First-principles data

DFT (r2SCAN) predicts that Cs2AgAuCl6 (No. 139) has a volume of 29.7 Å³ per atom. Measurements on Cs2AgAuCl6 (I4/mmm) find a volume of 29.98 Å³/atom (diffraction).
DFT (r2SCAN) predicts that lutetium monoxide (LuO) (No. 225) has a volume of 12.8 Å³ per atom.
r2SCAN+rVV10 gives Be(N3)Cl (No. 51) a volume of 14.1 Å³ per atom.
DFT (r2SCAN) predicts that Li3OF (No. 166) has a volume of 8.7 Å³ per atom.
r2SCAN+rVV10 predicts that Rb4Ag2CdTe4 (No. 38) has a volume of 36.6 Å³ per atom.
DFT (r2SCAN) predicts that Sr2Ca2SnSe5 (No. 5) has a volume of 28.6 Å³ per atom.
r2SCAN+rVV10 predicts that NaAgTe6 (P4/mmm) has a volume of 29.1 Å³ per atom.
r2SCAN+rVV10 predicts that CaRh2 (Fd-3m) has a volume of 17.4 Å³ per atom.
r2SCAN+rVV10 gives Ga2AlO2 (No. 164) a volume of 12.1 Å³ per atom.
r2SCAN+rVV10 gives Li3SnBi2 (P4/mmm) a volume of 22.6 Å³ per atom.
hybrid DFT (HSE06) gives Hg2WO2(TeO3)2 (No. 15) a volume of 20.8 Å³ per atom.
r2SCAN+rVV10 gives Hf2CuGaSb2 (No. 115) a volume of 20.5 Å³ per atom.
r2SCAN+rVV10 gives HfSnS3 (No. 36) a volume of 22.9 Å³ per atom. Measurements on HfSnS3 (Pnma) find a volume of 23.42 Å³/atom (diffraction).
DFT (r2SCAN) predicts that Cd2P3I (C2/c) has a volume of 24.2 Å³ per atom. Measurements on Cd2P3I (Cc) find a volume of 23.74 Å³/atom (diffraction).
r2SCAN+rVV10 gives Tl3InCl4 (Pmmn) a volume of 29.3 Å³ per atom.
DFT (r2SCAN) gives Mg3In2N4 (No. 164) a volume of 13.1 Å³ per atom.
HSE06+D3 predicts that AgHg2GaTe4 (No. 6) has a volume of 31.4 Å³ per atom.
r2SCAN+rVV10 gives NdIr2PtB2 (No. 65) a volume of 13.8 Å³ per atom.
DFT (r2SCAN) gives RaPd2P2 (No. 123) a volume of 21.9 Å³ per atom.
DFT (r2SCAN) gives SnGeOs2S2 (Pm) a volume of 17.2 Å³ per atom.
DFT (r2SCAN) predicts that Sr2Pt3O8 (No. 12) has a volume of 14.1 Å³ per atom.
DFT (r2SCAN) gives ScPd3H (Pm-3m) a volume of 13.0 Å³ per atom.
DFT (r2SCAN) gives NaLiW2N2F8 (No. 5) a volume of 13.7 Å³ per atom.
r2SCAN+rVV10 predicts that defect chalcopyrite cadmium gallium telluride has a volume of 31.9 Å³ per atom. When it is measured, the volume is 31.32 Å³/atom (diffraction).
r2SCAN+rVV10 predicts that NaLiBi2 (No. 225) has a volume of 25.2 Å³ per atom.
DFT (r2SCAN) predicts that MgZnAl (No. 38) has a volume of 17.2 Å³ per atom.
DFT (r2SCAN) gives SrCaP2O7 (No. 5) a volume of 13.8 Å³ per atom.
DFT-LDA predicts that CaTiO3 (Pnma) has a volume of 10.7 Å³ per atom. In the lab, it shows a volume of 11.18 Å³/atom (298 K, diffraction).
r2SCAN+D4 gives (HF)4(ClF) (No. 8) a volume of 11.6 Å³ per atom.
DFT (r2SCAN) predicts that ZrZnGa2 (No. 123) has a volume of 16.5 Å³ per atom.
r2SCAN+rVV10 predicts that LiAsCl6 (R-3) has a volume of 21.9 Å³ per atom.
DFT (PBE) predicts that ZrNi2Ge2 (No. 139) has a volume of 15.0 Å³ per atom.